Calculated properties

Compound; Symmetry; Case; Functional; Remark; ω_max(Γ) [cm-1]; measured
WZ gallium arsenide; -; -1% biaxial strain in the (11-20) plane; r2SCAN; without LO-TO splitting; 270; GaAs (P63mc): highest zone-centre phonon 267 cm⁻¹ (nanostructure, Raman scattering at room temperature)
Hg3ZnS2Te2; R3m; -; r2SCAN; without LO-TO splitting; 271; -
Al2Ag2SSe3; C2; +3.6% uniaxial strain along [100]; PBEsol; without LO-TO splitting; 397; -
Al3InSe4; P63mc; -; CHGNet 0.3.0+D3(BJ) (machine-learned potential); without LO-TO splitting; 434; -
GaCdAsSe; R3m; -; PBEsol; without LO-TO splitting; 244; -
AuPt5; P4/mmm; -; r2SCAN; without LO-TO splitting; 185; -
GaIrRuV; F-43m; -; r2SCAN; without LO-TO splitting; 238; -
GeBi2SeTe3; R3m; +3.6% biaxial strain in the (11-20) plane, other dimensions held; rVV10; without LO-TO splitting; 160; -
1T-NbTe2; P-3m1; at 2 GPa; HSE06+D3(BJ); without LO-TO splitting; 288; NbTe2 (monoclinic distorted 1T, C2/m) at ambient pressure: highest zone-centre phonon 254.1 cm⁻¹ (Raman spectroscopy)
In6Ir; P4/mmm; +1.5% biaxial strain in the (110) plane; PBEsol; without LO-TO splitting; 163; -
Ga3AlP2Sb2; P3m1; -; MACE-MPA-0 (machine-learned potential); without LO-TO splitting; 386; -
AgMg2GaO4; I-42m; +2.25% shear strain between [001] and [100]; r2SCAN; without LO-TO splitting; 651; -
zinc-blende boron phosphide; F-43m; -1.6% uniaxial strain along [001]; PET-MAD-S 1.6 (machine-learned potential); without LO-TO splitting; 814; unstrained BP (zinc blende, F-43m): highest zone-centre phonon 794 cm⁻¹ (300 K, Raman scattering)
BiBeNa; P63/mmc; -; BEEF-vdW; without LO-TO splitting; 471; -
ZnCoSr2O2Se2; P3m1; -1.5% uniaxial strain along [11-20], other dimensions held; CHGNet 0.3.0+D3(BJ) (machine-learned potential); "not the ground state; without LO-TO splitting"; 559; -
Zn2Si2PSb3; C2; -; r2SCAN; without LO-TO splitting; 428; -
Ga2AlP2As; Cm; +1.6% uniaxial strain along [100]; r2SCAN; without LO-TO splitting; 431; -
Ni5Pt; P-6m2; -; PET-OMat-S (machine-learned potential); without LO-TO splitting; 282; -
Ca2CdP2; P3m1; -; PET-OMat-S (machine-learned potential); without LO-TO splitting; 301; -
Ga4InAs5; R3m; -; PET-MAD-S 1.6+D3(BJ) (machine-learned potential); without LO-TO splitting; 277; -
CuMo2Ti3; P4/mmm; -; r2SCAN; without LO-TO splitting; 287; -
TaO (tantalum monoxide); R-3m; at 16 GPa; HSE06; without LO-TO splitting; 443; -
SnAlCuTe4; I-4; -; MACE-MPA-0 (machine-learned potential); without LO-TO splitting; 277; -
ZnNaCs2F6; Fm-3m; at 8 GPa; HSE06; without LO-TO splitting; 455; -